Calculations on TiZr3Co4 (space group Pmmm) with PBEsol yield a volume per atom of 14.7 A^3/atom.
With r2SCAN, we obtain for Ca3In2O6 (space group I4/mmm) a volume per atom of 14.6 A^3/atom.
With PBEsol, we obtain for Co2In3MnS8 (space group R-3m) a spectral reflectance at 589 nm of 31.78 %, a real refractive index (589 nm) of 2.790, an extinction coefficient κ (λ = 589 nm) of 1.412, a real refractive index (193 nm) of 2.047 and an extinction coefficient κ (λ = 193 nm) of 1.756.
Calculations on Au3Cd4 (space group I4/mmm) (on the lattice of Au3Ag4) with PBEsol yield a N(E) within ~0.2 eV of E_F of 0.245 states/eV per atom.
Calculations on ordered Zr0.5Ti0.5O2 (space group Pmmm) with rigid-ion Morse (force field) yield a volume per atom of 11.8 A^3/atom.
Calculations on Nb4GaC2P (space group P-6m2) with PBEsol (remark: without LO-TO splitting) yield a highest optical phonon frequency at Γ of 639 cm-1.
With B3PW91, we obtain for GaAlSTeSe (space group P1) (-1.5% biaxial strain in the (100) plane) a calculated direct gap E_g,dir of 3.190 eV and a median of the energy distribution of optical transitions of 6.431 eV.
With r2SCAN+D3(BJ)-ATM, we obtain for ilmenite cadmium metastannate (+1.2% uniaxial strain along [1-100]) a strain energy of 1.034 meV/atom and a uniaxial stress (+ tensile, − compressive) of 2.137 GPa.
Calculations on ZrNb2Si2C5 (space group P3m1) (P3m1 order with 20% unlike pairs) with r2SCAN yield a lattice parameter a of 3.289 Å, a unit-cell parameter c of 13.93 Å, a volumetric mass density of 5.004 g/cm^3 and a mean nearest-neighbour distance of 1.996 Å.
Calculations on NiGa2S4 (nickel thiogallate) (space group C2/m) with r2SCAN+D3(BJ) yield a maximum site-projected spin moment of 1.352 Bohr magnetons.
With r2SCAN, we obtain for fergusonite lutetium orthotantalate (space group C2/c) (+1% biaxial strain in the (001) plane) (remark: doubtful) a m_e* of 1.52 m_0.
With PBEsol, we obtain for Ti2CrIr2CuGa2 (space group P-4m2) (+1.5% uniaxial strain along [100]) a N(E) within ~0.2 eV of E_F of 0.517 states/eV per atom, a degree of spin polarisation around E_F of -41.40 %, a maximum site-projected spin moment of 1.352 Bohr magnetons, a strain energy of 1.832 meV/atom and a uniaxial stress (+ tensile, − compressive) of 3.134 GPa.
With r2SCAN, we obtain for CdNiO2 (space group Pmmm) (on the lattice of MgNiO2) a maximum site-projected spin moment of 1.574 Bohr magnetons.
Calculations on EuAgTeF (space group P4/nmm) (+1.5% uniaxial strain along [110]) with PBEsol yield a maximum site-projected spin moment of 6.641 Bohr magnetons, a strain energy of 0.757 meV/atom and a uniaxial stress (+ tensile, − compressive) of 0.860 GPa.
With vdW-DF-C09, we obtain for PdSn4 (space group Ccce) a volume per atom of 24.3 A^3/atom. As measured, it has a volume of 23.55 Å³/atom (diffraction).
Calculations on Ti2Si2O7 (space group C2/m) with PBEsol+SOC yield a net magnetic moment μ of 0.18 μB per atom.
Calculations on WSe2 (tungsten(IV) selenide) (space group P-6m2) (at 2 GPa) with r2SCAN yield a calculated VBM–CBM gap of 1.35 eV. When WSe2 (P-6m2) is measured, the optical gap is 1.66 eV (film, 1 layer, 300 K, micro-photoluminescence).
With AM05, we obtain for Ta15Ru (space group Pm-3m) (at 10 GPa) a calculated VBM–CBM gap of 0.00 eV.
Calculations on U2Rh2Sn (space group P4/mbm) with r2SCAN yield a net magnetic moment μ of 0.81 μB per atom.
Calculations on chalcopyrite AGS (space group I-42d) (+2% uniaxial strain along [100]) with MACE-MPA-0+D3(BJ) (machine-learned potential) yield a volume per atom of 21.3 A^3/atom. When unstrained AgGaS2 (I-42d) is measured, the volume is 21.15 Å³/atom (diffraction).
Calculations on Cs2K2HgSb2 (space group R-3m) with HSE06 yield a volume per atom of 51.2 A^3/atom.
With r2SCAN, we obtain for PbGeTeO6 (space group P-6c2) (on the lattice of BaGeTeO6) a m_h* (harmonic average over directions) of 0.749 m_0.
Calculations on B6As (boron subarsenide) (space group R-3m) (+0.75% shear strain between [0001] and [11-20]) with PBEsol yield a static k value of 8.2.
With r2SCAN, we obtain for Ba2ScAuS6 (space group Fm-3m) a ΔH_f of -1.30 eV/atom.
Calculations on Li2BeSi (space group F-43m) with mTASK yield a calculated VBM–CBM gap of 1.40 eV.
Calculations on TiCoSi (space group Pnma) (at 4 GPa) with PBEsol+DMFT yield a largest screened d-shell local moment in the paramagnetic phase of 0.141 Bohr magnetons, a maximum instantaneous local moment of a d shell of 1.615 Bohr magnetons and a quasiparticle mass enhancement factor m*/m_b of 1.244.
Calculations on Ru4Mo3 (space group I4/mmm) with r2SCAN yield a volume per atom of 14.9 A^3/atom.
With MACE-MPA-0 (machine-learned potential), we obtain for PdAuSb2 (space group P-3m1) (at 2 GPa) a volume per atom of 22.3 A^3/atom.
With WC, we obtain for Pb3HfTi2O9 (space group Pm) (remark: doubtful: it includes the strain energy of another functional's geometry) a ΔH_f of -2.44 eV/atom.
Calculations on Co2Ni3Al3 (space group Amm2) (at 5 GPa) with PBEsol yield a lattice parameter a of 3.702 Å, a b lattice parameter of 7.325 Å, a unit-cell parameter c of 6.459 Å, a volumetric mass density of 7.108 g/cm^3, a mean nearest-neighbour distance of 2.397 Å and a shortest Ni nearest-neighbour distance of 2.360 Å.
With HSE06, we obtain for Na3LiB4C4 (space group P-6m2) a lattice parameter a of 5.568 Å, a unit-cell parameter c of 4.063 Å, a volumetric mass density of 2.545 g/cm^3 and a mean nearest-neighbour distance of 1.932 Å.
With PBEsol, we obtain for α-caesium lead bromide (+1% uniaxial strain along [110], other dimensions held) a calculated VBM–CBM gap of 1.39 eV.